First-principles data

[r2SCAN meta-GGA] Ti3Si4C7 in R3m, at 3 GPa: calculated band gap = 1.07 eV
[HSE06 hybrid DFT] AgAlTe4Ti in I-4 (remark: doubtful: it includes the strain energy of another functional's geometry): energy of formation = -0.48 eV per atom
[PET-OMat-S+D3(BJ) (machine-learned potential)] C17Fe5PtO16 in P-1: lowest optical phonon at the zone centre (negative if imaginary) = 16.64 cm⁻¹
[r2SCAN meta-GGA] Pb3Ti2SnO9 in Cm: lattice constant a = 9.977 Å, lattice constant b = 5.629 Å, lattice constant c = 6.944 Å, density = 8.347 g/cm³, mean distance to the nearest neighbour = 2.032 Å, β of the conventional cell = 91.19 °
[vdW-DF-C09] Al5Cu3IrNi in P4mm: calculated band gap = 0.00 eV
[AM05] ZrCuAl in Imma: density of states within about 0.2 eV of the Fermi level = 1.140 states/eV per atom
[r2SCAN meta-GGA] AgBaLaS3 in Cmcm: volume = 26.3 Å³ per atom
[WC] ordered Mg3Si0.5Ge1.5 in Cm: calculated band gap = 0.00 eV
[DFT (PBEsol)] MgZnO2 in C2/m: volume = 9.5 Å³ per atom
[DFT (PBEsol)] BaPb3 in R-3m, (0001) biaxial strain, ε = -0.8%: volume = 32.1 Å³ per atom
[r2SCAN+D3(BJ)] CH2ClI in Pna21, under 2 GPa: lowest optical phonon at the zone centre (negative if imaginary) = 16.88 cm⁻¹
[rSCAN] Ba2Cu2PAs in P-6m2, +3% biaxial strain in the (10-10) plane: density of states within about 0.2 eV of the Fermi level = 0.136 states/eV per atom
[PBEsol+SOC] Sm2NiZnO6 in C2/m: density of states within about 0.2 eV of the Fermi level = 1.335 states/eV per atom, largest spin moment on one atom = 4.960 μB, largest orbital moment on one atom, in size = 1.909 μB
[DFT-LDA] HfSi3Ti2 in P-1 (remark: doubtful: it includes the strain energy of another functional's geometry): energy relative to the C2 order = -2.394 meV/atom
[r2SCAN meta-GGA] Rh8Al5Ga3 in P1, P1 order with 58% unlike pairs: lattice constant a = 6.781 Å, lattice constant b = 6.787 Å, lattice constant c = 6.791 Å, density = 8.761 g/cm³, mean distance to the nearest neighbour = 2.509 Å
[PET-OMat-S (machine-learned potential)] Al2CoCuNi in P3m1: energy of formation = -0.27 eV per atom
[PET-OMAD-S (machine-learned potential)] Ge2MoZr2 in P4/mbm, lattice fixed to that of Ti2MoGe2: shear modulus (Hill average) = 150.9 GPa, Young's modulus (Hill average) = 382.7 GPa, elastic constant C11 = 445.0 GPa, elastic constant C12 = 193.9 GPa, elastic constant C13 = 200.5 GPa, elastic constant C33 = 401.0 GPa
[PBEsol+DMFT] Hf5Ni3 in P4/mmm: largest lasting moment of a d shell in the paramagnet = 0.128 μB, largest instantaneous moment of a d shell = 1.049 μB, mass enhancement of the quasiparticles = 1.130
[DFT-LDA] Se5Te3VW3 in P3m1: net moment = 0.00 μB per atom
[PBEsol+SOC] Se6TlU2 in Immm, (001) biaxial strain, ε = +2.4%: net moment = 0.30 μB per atom
[HSE06+D3] carbon dioxide phase III, +2.4% axial strain in the [100] direction: volume = 15.4 Å³ per atom [expt.: unstrained CO2 (Pa-3): volume 14.82 Å³/atom (150 K, diffraction)]
[RPA@r2SCAN] NaCaTlSn in F-43m: energy of formation = -0.36 eV per atom
[B1WC] Cd2Mg2S3Se in Cmm2: volume = 24.2 Å³ per atom
[r2SCAN meta-GGA] Fe3GeO4 in I-42m, under 6 GPa (remark: not the ground state): net moment = 1.50 μB per atom